With r2SCAN, we obtain for tetragonal IrRh$_6$In [P4/mmm] (+3% uniaxial deformation along [001], cell otherwise fixed) an average nearest-neighbour interatomic distance of 2.705 angstrom, a shortest Ir–neighbor distance in the first coordination shell of 2.697 angstrom and a distance from iridium to the furthest atom in its first coordination sphere of 2.728 angstrom.

With LDA, we obtain for cubic Na$_2$LiNiH$_6$ [Fm$\bar{3}$m] a calculated bandgap of 0.00 eV.

Calculations on MnAgIn2Te4 [I-42m] with HSE06 yield an enthalpy of formation of -0.41 eV atom⁻¹.

With r2SCAN, we obtain for CsCl-type iron monoaluminide (+1% [110] uniaxial strain) a V/N of 11.6 Å3/atom. Measurements on unstrained FeAl (Pm-3m) find a volume of 12.32 Å³/atom (diffraction).

With LDA, we obtain for cubic LiZrRhGe [F$\bar{4}$3m] an enthalpy of formation of -0.82 eV atom⁻¹.

With MS-PBEl, we obtain for Mg2Co3Ga [R-3m] a magnetization M of 0.70 Bohr magnetons per atom.

With SOGGA11, we obtain for tetragonal Sr$_2$CuPd$_3$P$_4$ [P$\bar{4}$m2] (remark: doubtful: it includes the strain energy of another functional's geometry) an enthalpy of formation of -0.80 eV atom⁻¹.

With PBEsol, we obtain for Ti3PbO [Cmcm] (on the lattice of Zr3PbO) a DOS near E$_F$ (about ±0.2 eV) of 1.123 states/eV per atom.